{"compound": "WSO2", "space_group": "Cmmm", "method": "HSE06 hybrid DFT", "formation energy [eV/atom]": -1.08}
{"compound": "MgSiN2", "space_group": "R-3m", "method": "PET-MAD-S 1.6 (machine-learned potential)", "volume [Å³/atom]": 12.9}
{"compound": "In8N5P3", "space_group": "P3m1", "method": "BEEF-vdW", "formation energy [eV/atom]": 0.14}
{"compound": "Ba2GeO4", "space_group": "I4/mmm", "system": "on the lattice of Ba2SnO4", "method": "r2SCAN+D3(BJ)", "theoretical band gap [eV]": 2.64}
{"compound": "SrMgNH", "space_group": "R3m", "method": "PBEsol+D3(BJ)", "formation energy [eV/atom]": -0.63}
{"compound": "Mo4SiCN2", "space_group": "Pmm2", "method": "r2SCAN meta-GGA", "density of states within about 0.2 eV of the Fermi level [states/eV per atom]": 0.398}
{"compound": "ScNbB2", "space_group": "Amm2", "method": "SevenNet-l3i5 (machine-learned potential)", "remark": "without LO-TO splitting", "highest zone-center phonon frequency [cm-1]": 572}
{"compound": "AgNi2AlO4", "space_group": "I-42m", "system": "on the lattice of AgZn2AlO4", "method": "PBEsol+DMFT", "largest lasting moment of a d shell in the paramagnet [μB]": 1.922, "largest instantaneous moment of a d shell [μB]": 1.948}
{"compound": "MoAu", "space_group": "Pmmn", "system": "on the lattice of TaAu", "method": "HSE06 hybrid DFT", "density of states within about 0.2 eV of the Fermi level [states/eV per atom]": 0.572}
{"compound": "Cs2ZnGeTe4", "space_group": "I-42m", "system": "on the lattice of Cs2ZnSnTe4", "method": "HSE06 hybrid DFT", "remark": "without LO-TO splitting", "highest zone-center phonon frequency [cm-1]": 236}
{"compound": "CuAg2C3N3S3", "space_group": "Cm", "method": "r2SCAN meta-GGA", "volume [Å³/atom]": 20.5}
{"compound": "CsAuHgTe2", "space_group": "Cmme", "method": "r2SCAN meta-GGA", "mean electronic relative permittivity": 6.666, "long-wavelength refractive index (mean over directions)": 2.582}
{"compound": "Ta2Nb2C3", "space_group": "R3m", "method": "DFT (PBEsol)", "phonon-limited resistivity at 300 K [μΩ cm]": 68.7}
{"compound": "Zr2V3Ir", "space_group": "R-3m", "method": "mBEEF", "formation energy [eV/atom]": -0.48}
{"compound": "Cu2O", "space_group": "Fd-3m", "method": "rigid-ion Morse (force field)", "volume [Å³/atom]": 26.1, "expt.": "Cu2O (Pn-3m): volume 12.96 Å³/atom (diffraction)"}
{"compound": "FePtAl2", "space_group": "P4/mmm", "method": "HSE06 hybrid DFT", "remark": "without LO-TO splitting", "highest zone-center phonon frequency [cm-1]": 475}